DFT results

According to DFT (PBEsol), lanthanum yttrium oxide [P3m1] (under uniaxial strain of -2% in the [0001] direction) has a lattice constant a of 3.801 Å, a lattice constant c of 17.34 Å, a density of 6.333 g/cm³, a mean distance to the nearest neighbour of 2.326 Å, a shortest distance from Y to its first shell of neighbours of 2.197 Å and a longest distance from Y to its first shell of neighbours of 2.541 Å.

According to DFT (PBE), In4GaSb5 [Cm] has a lattice constant a of 15.35 Å, a lattice constant b of 4.647 Å, a lattice constant c of 11.34 Å, a density of 5.374 g/cm³, a mean distance to the nearest neighbour of 2.803 Å and a β of the conventional cell of 119.6 °.

According to DFT (PBEsol), Co4GeSi3 [R3] has a lattice constant a of 6.256 Å, a lattice constant c of 7.712 Å, a density of 7.483 g/cm³, a mean distance to the nearest neighbour of 2.313 Å, a shortest distance from Co to its first shell of neighbours of 2.302 Å and a longest distance from Co to its first shell of neighbours of 2.760 Å.

In experiments on Ge3N4 (rhombohedral, R-3), the density is 5.25 g/cm³ (pycnometry). At the DFT (PBEsol) level, germanium nitride [I-43d] shows a lattice constant a of 6.838 Å, a density of 5.691 g/cm³ and a mean distance to the nearest neighbour of 1.858 Å.

When unstrained CsBrF6 (R-3) is measured, a = 7.799, c = 7.963 Å (diffraction). According to DFT (PBEsol), CsBrF6 [R-3] (-0.75% uniaxial strain along [0001]) has a lattice constant a of 7.983 Å, a lattice constant c of 7.932 Å, a density of 3.719 g/cm³, a mean distance to the nearest neighbour of 2.038 Å, a shortest distance from Cs to its first shell of neighbours of 3.141 Å and a longest distance from Cs to its first shell of neighbours of 3.241 Å.

At the DFT (PBEsol) level, Fe7O8 [R-3m] (under uniaxial strain of -1.5% in the [0001] direction) shows a lattice constant a of 5.879 Å, a lattice constant c of 14.75 Å, a density of 5.854 g/cm³, a mean distance to the nearest neighbour of 2.066 Å, a shortest distance from Fe to its first shell of neighbours of 2.041 Å and a longest distance from Fe to its first shell of neighbours of 2.108 Å.

According to DFT (PBE), Ni6MgAlC2 [P4/mmm] has a lattice constant a of 3.791 Å, a lattice constant c of 7.608 Å, a density of 6.492 g/cm³, a mean distance to the nearest neighbour of 2.042 Å, a shortest distance from Al to its first shell of neighbours of 2.583 Å and a longest distance from Al to its first shell of neighbours of 2.681 Å.

In the lab, La7Ni3 (P63mc) shows a = 10.143, c = 6.468 Å (polycrystal, 295 K, powder X-ray diffraction). At the DFT (PBE) level, La7Ni3 [P63mc] shows a lattice constant a of 10.11 Å, a lattice constant c of 6.486 Å, a density of 6.649 g/cm³ and a mean distance to the nearest neighbour of 2.880 Å.

According to DFT (PBEsol), MgZn3S2Se2 [P3m1] (under an applied pressure of 2 GPa) has a lattice constant a of 3.899 Å, a lattice constant c of 12.77 Å, a density of 4.371 g/cm³, a mean distance to the nearest neighbour of 2.346 Å, a shortest distance from Mg to its first shell of neighbours of 2.394 Å and a longest distance from Mg to its first shell of neighbours of 2.547 Å.

At the r2SCAN meta-GGA level, Ta2Al3C4 [P63/mmc] ((11-20) biaxial strain, ε = +2%) shows a lattice constant a of 3.322 Å, a lattice constant c of 21.93 Å, a density of 7.904 g/cm³, a mean distance to the nearest neighbour of 2.058 Å, a shortest distance from Ta to its first shell of neighbours of 2.212 Å and a longest distance from Ta to its first shell of neighbours of 2.516 Å.

At the DFT (PBE) level, Si9Ge3N16 [P1] ((100) biaxial strain, ε = -0.5%) shows a lattice constant a of 5.757 Å, a lattice constant b of 7.884 Å, a lattice constant c of 7.904 Å, a density of 3.709 g/cm³, a mean distance to the nearest neighbour of 1.748 Å and a shortest distance from N to its first shell of neighbours of 1.719 Å.

As measured, unstrained ZnO (P63mc) has a = 3.24, c = 5.19 Å. As measured, unstrained ZnO (hexagonal (6mm), P63mc) has a density of 5.68 g/cm³ (single crystal). According to DFT (PBEsol), wurtzite ZnO [P63mc] (+1.5% biaxial strain in the (0001) plane) has a lattice constant a of 3.280 Å, a lattice constant c of 5.133 Å, a density of 5.652 g/cm³, a mean distance to the nearest neighbour of 1.980 Å, a shortest distance from O to its first shell of neighbours of 1.980 Å and a longest distance from O to its first shell of neighbours of 1.987 Å.

At the r2SCAN+rVV10 level, ScGeSbTe4 [R3m] shows a lattice constant a of 4.172 Å, a lattice constant c of 41.95 Å, a density of 5.907 g/cm³, a mean distance to the nearest neighbour of 2.895 Å, a shortest distance from Sb to its first shell of neighbours of 2.943 Å and a longest distance from Sb to its first shell of neighbours of 3.262 Å.

According to DFT (PBEsol), MgCd3Zn3Se7 [R3m] ((0001) biaxial strain, ε = +1.5%) has a lattice constant a of 4.204 Å, a lattice constant c of 70.85 Å, a density of 5.101 g/cm³, a mean distance to the nearest neighbour of 2.514 Å, a shortest distance from Cd to its first shell of neighbours of 2.612 Å and a longest distance from Cd to its first shell of neighbours of 2.634 Å.

Measurements on unstrained NiSi2 (Fm-3m) find a density of 4.83 g/cm³. Measurements on unstrained NiSi2 (fluorite, Fm-3m) find a = 5.39 Å. According to DFT (PBE), fluorite-type nickel disilicide (under uniaxial strain of +2% in the [111] direction) has a lattice constant a of 5.461 Å, a density of 4.687 g/cm³, a mean distance to the nearest neighbour of 2.358 Å, a shortest distance from Si to its first shell of neighbours of 2.358 Å, a longest distance from Si to its first shell of neighbours of 2.385 Å and a mean transverse strain of -0.519 %.

When TiCrP (P-62m) at ambient pressure is measured, a = 6.4, c = 3.29 Å (diffraction). According to r2SCAN meta-GGA, TiCrP [P-62m] (under an applied pressure of 5 GPa) has a lattice constant a of 6.338 Å, a lattice constant c of 3.202 Å, a density of 5.851 g/cm³, a mean distance to the nearest neighbour of 2.379 Å, a shortest distance from P to its first shell of neighbours of 2.273 Å and a longest distance from P to its first shell of neighbours of 2.506 Å.

At the DFT (PBEsol) level, HfMoN2 [P-6m2] shows a lattice constant a of 2.975 Å, a lattice constant c of 5.498 Å, a density of 11.92 g/cm³ and a mean distance to the nearest neighbour of 2.180 Å.

According to DFT (PBE), Hf4CN3 [Pm-3m] has a lattice constant a of 4.562 Å, a density of 13.43 g/cm³ and a mean distance to the nearest neighbour of 2.281 Å.

When unstrained Ti3AlC2 (312 MAX phase, P63/mmc) is measured, the density is 4.2 g/cm³. When unstrained Ti3AlC2 (MAX phase, P63/mmc) is measured, a = 3.07, c = 18.57 Å. According to DFT (PBEsol), titanium aluminum carbide 312 [P63/mmc] (under uniaxial strain of +1.5% in the [0001] direction) has a lattice constant a of 3.044 Å, a lattice constant c of 18.78 Å, a density of 4.290 g/cm³, a mean distance to the nearest neighbour of 2.223 Å, a shortest distance from Al to its first shell of neighbours of 2.916 Å and a longest distance from Al to its first shell of neighbours of 3.044 Å.

At the PBE+U level, BaYCrO4 [Pnma] shows a lattice constant a of 6.722 Å, a lattice constant b of 5.761 Å and a lattice constant c of 9.994 Å.

Experiment gives Mn3GaC (Pm-3m) a = 3.896 Å (diffraction). At the DFT (PBEsol) level, antiperovskite Mn3GaC shows a lattice constant a of 3.762 Å, a density of 7.688 g/cm³ and a mean distance to the nearest neighbour of 2.037 Å.

According to DFT (PBEsol), V2GeO [Cmmm] (at 16 GPa) has a lattice constant a of 4.783 Å, a lattice constant b of 7.283 Å, a lattice constant c of 2.554 Å, a density of 7.113 g/cm³, a mean distance to the nearest neighbour of 2.068 Å and a shortest distance from Ge to its first shell of neighbours of 2.391 Å.

At the DFT (PBEsol) level, Mg3CTe [Pm-3m] shows a lattice constant a of 4.460 Å, a density of 3.979 g/cm³, a mean distance to the nearest neighbour of 2.415 Å, a shortest distance from Mg to its first shell of neighbours of 2.230 Å and a longest distance from Mg to its first shell of neighbours of 2.230 Å.

According to DFT (PBEsol), In2ScAlN4 [R3m] ((0001) biaxial strain, ε = +1%) has a lattice constant a of 3.195 Å, a lattice constant c of 30.78 Å, a density of 6.548 g/cm³, a mean distance to the nearest neighbour of 2.222 Å, a shortest distance from Al to its first shell of neighbours of 2.139 Å and a longest distance from Al to its first shell of neighbours of 2.161 Å.